Calculated properties

Compound; Space group; System; Functional; Remark; Result; measured
Cd₆S₅Se; Cm, #8; Sᵢ⁰, 24-atom cell; HSE06@PBE; -; "calculated widest DOS gap near the Fermi level EF 1.653 eV; calculated HOMO-LUMO gap 1.653 eV"; -
AlO₆ScY₂; C2/m, #12; -; GW (G0W0@r2SCAN); -; "calculated widest DOS gap near the Fermi level EF 6.169 eV; calculated HOMO-LUMO gap 6.169 eV"; -
Co₃MgMnO₈; C2, #5; Mnᵢ⁰, 26-atom cell; PBEsol0; doubtful; "calculated widest DOS gap near the Fermi level EF 2.031 eV; calculated HOMO-LUMO gap 2.031 eV"; -
tetragonal calcium tungsten oxide; -; Ru_{Ca}, 25% Ru; M05-2X; -; "calculated widest DOS gap near the Fermi level EF 6.308 eV; calculated HOMO-LUMO gap 6.308 eV; net spin magnetic moment per cell 4 μB; largest single-site spin moment (m_max) 3.522 μB"; -
Ba₂O₆PdZr; Fm-3m, #225; V_{O}⁰, 40-atom cell; HSE06; -; "calculated widest DOS gap near the Fermi level EF 1.833 eV; calculated HOMO-LUMO gap 1.833 eV"; -
K2NaCrH6; Fm-3m; neutral H vacancy, 30-atom cell; r²SCAN; -; "calculated widest DOS gap near the Fermi level EF 1.142 eV; calculated HOMO-LUMO gap 1.142 eV"; -
Cd₄HgSTe₄; R3m, #160; -; HSE06; -; "calculated widest DOS gap near the Fermi level EF 0.731 eV; calculated HOMO-LUMO gap 0.731 eV"; -
KLaNaNbO₅; P4/nmm, #129; Ge_{Nb}, 1 in 4; MS1; -; "calculated widest DOS gap near the Fermi level EF 3.401 eV; calculated HOMO-LUMO gap 0.572 eV"; -
F₅LaZn; C2/c, #15; Oᵢ⁰, 28-atom cell; r²SCAN; -; "calculated widest DOS gap near the Fermi level EF 4.219 eV; calculated HOMO-LUMO gap 4.219 eV"; -
Ba₂LaO₆Ta; R-3, #148; S_{O}, 1 in 18; r2SCAN+D3(BJ)-ATM; -; "calculated widest DOS gap near the Fermi level EF 3.279 eV; calculated HOMO-LUMO gap 3.279 eV"; -
CdHg₆Se₈Zn; P-42m, #111; Hg_{Se}⁰ (next to 3 Hg and 1 Zn), 32-atom cell; HISS; -; "calculated widest DOS gap near the Fermi level EF 0.338 eV; calculated HOMO-LUMO gap 0.338 eV"; -
BiCl₆Cs₂Li; Fm-3m, #225; La_{Bi}, 1 in 4; LDA; -; "calculated widest DOS gap near the Fermi level EF 3.386 eV; calculated HOMO-LUMO gap 3.386 eV"; -
Al₃GaIn₂N₆; Pm, #6; Nᵢ⁰, 24-atom cell; r²SCAN; -; "calculated widest DOS gap near the Fermi level EF 0.752 eV; calculated HOMO-LUMO gap 0.752 eV"; -
Si₁₁Sn; P31m, #157; -; HSE06; -; "calculated widest DOS gap near the Fermi level EF 0.890 eV; calculated HOMO-LUMO gap 0.890 eV"; -
MgCu2SiS4; Pmn21; Re substituting for Cu, 1 in 8; r2SCANh; -; "calculated widest DOS gap near the Fermi level EF 1.121 eV; calculated HOMO-LUMO gap 1.121 eV; net spin magnetic moment per cell 2 μB"; undoped MgCu2SiS4 (Pmn21): optical gap = 3.2 eV (at an unstated temperature, by diffuse reflectance)
KRhTe₂; R3m, #160; Sn_{Rh}, 1 in 7; HISS; -; "calculated widest DOS gap near the Fermi level EF 0.534 eV; calculated HOMO-LUMO gap 0.301 eV; net spin magnetic moment per cell 1 μB; largest single-site spin moment (m_max) 0.138 μB"; -
InLiPdZr; F-43m, #216; -; optB88-vdW; -; "calculated widest DOS gap near the Fermi level EF 0.650 eV; calculated HOMO-LUMO gap 0.650 eV"; -
Ge₁₀SiSn; P3m1, #156; -; CAM-B3LYP+SOC; -; "calculated widest DOS gap near the Fermi level EF 2.157 eV; calculated HOMO-LUMO gap 2.157 eV"; -
B₂CaGeO₆; R-3, #148; Cr_{Ge}, 1 in 4; GW (G0W0@r2SCAN); -; "calculated widest DOS gap near the Fermi level EF 2.453 eV; calculated HOMO-LUMO gap 2.453 eV"; -
ClIRb; P-1, #2; Cs_{Rb}, 1 in 10; r²SCAN; -; "calculated widest DOS gap near the Fermi level EF 2.204 eV; calculated HOMO-LUMO gap 2.204 eV"; -
arsenic pentaselenide; Fdd2, #43; Sb_{Se} (next to 1 As and 1 Se), 1 in 20; HSE06; doubtful; "calculated widest DOS gap near the Fermi level EF 1.057 eV; net spin magnetic moment per cell 1 μB; largest single-site spin moment (m_max) 0.501 μB"; -
BiSF; P63mc; neutral S interstitial, 24-atom cell; DD-RSH-CAM; doubtful: the cells may differ in a second way, such as a distortion that only some of them made, so their differences needn't come from the stated change; "calculated widest DOS gap near the Fermi level EF 2.348 eV; calculated HOMO-LUMO gap 2.348 eV"; -
AgF₆Ru; R-3, #148; Agᵢ⁰, 32-atom cell; CAM-B3LYP; doubtful; calculated widest DOS gap near the Fermi level EF 3.252 eV; -
Cd₄Se₂Te₃Zn; C2, #5; -; r²SCAN; -; "calculated widest DOS gap near the Fermi level EF 0.998 eV; calculated HOMO-LUMO gap 0.998 eV"; -
Fe₂MgO₈P₂; P1, #1; Mgᵢ⁰, 26-atom cell; r2SCANh; doubtful; calculated widest DOS gap near the Fermi level EF 1.248 eV; -
red lead (Pb₃O₄); -; Se_{O} (site 2 of 2), 1 in 16; HSE06; -; "calculated widest DOS gap near the Fermi level EF 2.055 eV; calculated HOMO-LUMO gap 2.055 eV"; undoped Pb3O4 (red lead, P42/mbc): band gap = 2.25 eV
Br₆Ca₂Pb; -; Pb_{Ca}⁰ in a sheet, 27-atom cell; HSEsol; -; "calculated widest DOS gap near the Fermi level EF 4.252 eV; calculated HOMO-LUMO gap 4.252 eV"; -
TeSe2; -; sheet; HISS; -; "calculated widest DOS gap near the Fermi level EF 2.384 eV; calculated HOMO-LUMO gap 2.384 eV"; -
RbRuCl6; R-3m; O substituting for Cl, 1 in 24; r2SCAN+D3(BJ)-ATM; -; "calculated widest DOS gap near the Fermi level EF 0.446 eV; calculated HOMO-LUMO gap 0.446 eV"; -
wurtzite cadmium selenide; -; -; HSE06; -; "calculated widest DOS gap near the Fermi level EF 1.553 eV; calculated HOMO-LUMO gap 1.553 eV"; band gap = 1.74 eV (hexagonal)
delafossite CuLaO₂; R-3m, #166; W_{La}, 1 in 8; SOGGA; -; "calculated widest DOS gap near the Fermi level EF 1.276 eV; calculated HOMO-LUMO gap 0.000 eV"; -
N₂RbV; Fd-3m, #227; P_{N}, 1 in 16; r²SCAN; -; "calculated widest DOS gap near the Fermi level EF 0.467 eV; calculated HOMO-LUMO gap 0.467 eV"; -